alpha-quartz GeO2 (P3121), (0001) surface, 5.6 Å film
functional: LDA
electron affinity χ: 6.13 eV

monoclinic GaAlO3 (Cm)
functional: PBEsol
length of lattice vector a: 12.05 Å
lattice constant b: 2.978 Å
lattice parameter c: 5.715 Å
conventional unit-cell parameter β: 103.8 deg

tetragonal LaBi3Sc2Al2O12 (P-4)
functional: SevenNet-0 (machine-learned potential)
mean atomic volume: 12.1 Å³ per atom

ZrPtGe (F-43m), (110) surface, 4.3 Å film
functional: WC
remark: doubtful: it includes the strain energy of another functional's geometry
surface energy γ: 2.02 J/m^2

hexagonal TaNb5As6 (P-6m2), neutral niobium monovacancy (V_Nb) (site 2 of 3), 36-atom supercell, elemental reference states
functional: WC
remark: doubtful: it includes the strain energy of another functional's geometry
defect formation energy: 4.03 eV

V3GeN (Cmcm), (110) surface, 5.7 Å film
functional: r2SCAN
mean nearest-neighbor separation: 2.005 Å
slab thickness between the outermost nuclei: 5.111 Å
shortest interatomic contact: 1.839 Å

monoclinic HfGeSi4N8 (Pm)
functional: LDA
remark: doubtful: the cell and its end members may not have kept one structure
mixing energy relative to GeSi2N4 and HfSi2N4 in the Pm structure: 23.25 meV/atom

α-MoSi2 (I4/mmm)
functional: LDA
mean atomic volume: 13.1 Å³ per atom
lab value: volume 13.42 Å³/atom (diffraction)

Cd6S3SeTe2 (P3m1), neutral Cd vacancy (site 5 of 6), 36-atom cell, from the pure elements
functional: PBE
defect formation energy: 2.84 eV

monoclinic ordered W0.75Mo0.25S2 (Cm), 2D sheet, 2-layer-thick film
functional: PBE0@PBE
remark: doubtful
electron affinity χ: 3.29 eV

cubic Sr4Bi3 (I-43d)
functional: PBE
remark: doubtful
near-Fermi-level density of states (DOS, window half-width ≈ 0.4 eV): 0.561 states/eV per atom

CrSBr (Pmmn), neutral S vacancy, 36-atom cell, from the pure elements
functional: LDA
remark: doubtful: it includes the strain energy of another functional's geometry
defect formation energy: 3.44 eV

Sr3CaZn2N4 (Amm2)
functional: MACE-MPA-0 (machine-learned potential)
Voigt–Reuss–Hill shear modulus: 33.57 GPa
polycrystalline Young's modulus (Hill): 86.32 GPa
frequency of the highest optical mode at Γ in the computed cell: 661.0 cm-1
mixing energy relative to Ca2ZnN2 and Sr2ZnN2 in the I4/mmm structure: 21.17 meV/atom
ν_VRH: 0.286
isotropic aggregate V_P: 5.072 km/s

trigonal EuZn2PAs(11-20) surface (P3m1), 8.2 Å thick film
functional: PBEsol
net magnetization: 1.40 μB per atom

CoPdSi2 (P21), (001) surface, 9.3 Å film
functional: PBE
work function: 4.73 eV

TiSi, slab cut parallel to the (010) plane, roughly 8 Å in thickness, outermost Ti sites occupied by Hf
functional: r2SCAN
work function: 3.52 eV